Simulation summary

Crystal	Space group	Theory	Average volume per atom [Å3/atom]	expt.
CuHgSBr	Pbam	r²SCAN	24	volume = 23.72 Å³/atom (diffraction)
C₁₀H₁₂N₂	P2₁/c	r²SCAN+rVV10	8	volume = 9.28 Å³/atom (298 K, diffraction)
Sc5As3	P63/mcm	r²SCAN	19	-
Co4 Fe1	C2/m	r²SCAN	11	-
CmV(PO₄)₂	C2	r²SCAN+U	12	-
AgPuCl6	R-3	r²SCAN+U	27	-
In3AlCl6	Cmc21	r²SCAN+rVV10	31	-
Co2 Ga3 Y1	Cmcm	r²SCAN	16	-
nickel(II) niobate	C2/m	r²SCAN+U	11	NiNb2O6 (Pbcn): volume = 11.09 Å³/atom (diffraction)
As3 Ba1 Ni3	Pm3̄n	r²SCAN	20	-
Ni2 Pd3 Ti3	Immm	r²SCAN	14	-
ScZrCoRu	F-43m	r²SCAN	16	-
Ti2FeCo	P4/mmm	r²SCAN	13	-
Cl6 Ge1 Tl2 Zn1	R3̄	r²SCAN+rVV10	25	-
Ga3 In1 Sn3	P6₃/m	r²SCAN	24	-
Hf3 In2 Zn1	P4/mmm	r²SCAN	20	-